Calculated properties

## Th2Se3S3 (#6)
MACE-MPA-0+D3(BJ) (machine-learned potential) results
mean atomic volume: 26 A^3/atom

## Sc3AlN4 (#221)
DFT-PBE results
mean atomic volume: 11 A^3/atom

## Co2GeSi (P21)
DFT (LDA) results
mean atomic volume: 11 A^3/atom

## Bi2Sb2S3Te2Se (#8)
PBE+D3(BJ) results
mean atomic volume: 27 A^3/atom

## Ba4Zr3TiO12 (#229)
PET-MAD-S 1.6+D3(BJ) (machine-learned potential) results
mean atomic volume: 14 A^3/atom

## MgLi (#166)
DFT-PBEsol results
mean atomic volume: 20 A^3/atom

## Al2Ga2NAs3 (C2)
DFT-PBE results
mean atomic volume: 20 A^3/atom

## ZrTiSi4 (Pm)
DFT-PBEsol results
mean atomic volume: 15 A^3/atom

## SnGe2Se2Te (#156)
PET-OMAD-S (machine-learned potential) results
mean atomic volume: 25 A^3/atom

## CoNiSi2 (#26)
PET-OMat-S (machine-learned potential) results
mean atomic volume: 12 A^3/atom

## Co4AlFe3 (#229)
EAM (force field) results
mean atomic volume: 12 A^3/atom

## PtAg3 (#221)
DFT-PBEsol results
mean atomic volume: 16 A^3/atom

## Hf3Ti3Cr2N8 (Immm)
DFT-PBEsol results
mean atomic volume: 10 A^3/atom

## Al5InGa2P6As2 (#1)
DFT (r2SCAN) results
mean atomic volume: 22 A^3/atom

## Hf2TiC3 (#164)
DFT-PBEsol results
mean atomic volume: 11 A^3/atom

## Pt3CoSi4 (#11)
DFT-PBEsol results
mean atomic volume: 14 A^3/atom

## W2S3Se (#8)
PET-OMat-S+D3(BJ) (machine-learned potential) results
mean atomic volume: 18 A^3/atom

## zinc metasilicate (#12)
rigid-ion Morse (force field) results
remark: doubtful: it relaxed to a cell whose proportions differ from the given one's by over 8%
mean atomic volume: 11 A^3/atom
observed: ZnSiO3 (C2/c): volume 11.05 Å³/atom (diffraction)

## PtNiSi2 (Pmc21)
PET-MAD-S 1.6 (machine-learned potential) results
mean atomic volume: 13 A^3/atom

## rock-salt RbBr (Fm-3m)
DFT (LDA) results
mean atomic volume: 37 A^3/atom
observed: volume 40.65 Å³/atom (diffraction)

## brookite titania (#61)
DFT-PBEsol results
mean atomic volume: 11 A^3/atom
observed: volume 10.72 Å³/atom (diffraction)

## cesium hexachlorogermanate (#225)
PET-OMat-S (machine-learned potential) results
mean atomic volume: 33 A^3/atom
observed: volume 29.56 Å³/atom (diffraction)

## BiSbSeTe2 (#160)
rev-vdW-DF2 results
mean atomic volume: 32 A^3/atom

## NbW2SiGe5 (#8)
PET-OMat-S (machine-learned potential) results
mean atomic volume: 16 A^3/atom